Calculated properties

Co4Fe5Ge3O16 [Cm] / r²SCAN+U / atomic volume 10.6 Å3/atom
PtAl [P6_3/mmc] / DFT (PBE) / atomic volume 17.0 Å3/atom
Ba2Ge [P42/mnm] / DFT (PBE) / atomic volume 51.3 Å3/atom [experiment: Ba2Ge (Pnma): volume = 38.42 Å³/atom (diffraction)]
CsAuSb [Cmcm] / r2SCAN meta-GGA / atomic volume 39.4 Å3/atom
LaEuIr4 [F-43m] / r2SCAN meta-GGA / atomic volume 18.8 Å3/atom
Ba2VO4 [I4/mmm] / r²SCAN+U / atomic volume 15.2 Å3/atom
Ni3PdTe4 [P-3m1] / r2SCAN meta-GGA / atomic volume 19.1 Å3/atom
CsBaBi [F-43m] / r²SCAN+rVV10 / atomic volume 53.9 Å3/atom
Sr2CdSnS4 [Pm] / r2SCAN meta-GGA / atomic volume 26.2 Å3/atom
MgNiGa2 [Cmcm] / DFT (PBE) / atomic volume 15.8 Å3/atom
EuAu2Al2 [I4/mmm] / DFT (PBE) / atomic volume 21.2 Å3/atom
YFeCoSi2 [P4/nmm] / r2SCAN meta-GGA / atomic volume 15.0 Å3/atom
AgZr2Se4 [P-3m1] / r²SCAN+D4 / atomic volume 25.7 Å3/atom
TaSF3 [Immm] / r²SCAN+rVV10 / atomic volume 18.2 Å3/atom
Si4(NH3)H3NBr8 [P1], nonmagnetic calculation / r²SCAN+D4 / atomic volume 25.4 Å3/atom
CaAuBi [R3m] / r2SCAN meta-GGA / atomic volume 26.7 Å3/atom [experiment: CaAuBi (F-43m): volume = 26.80 Å³/atom (diffraction)]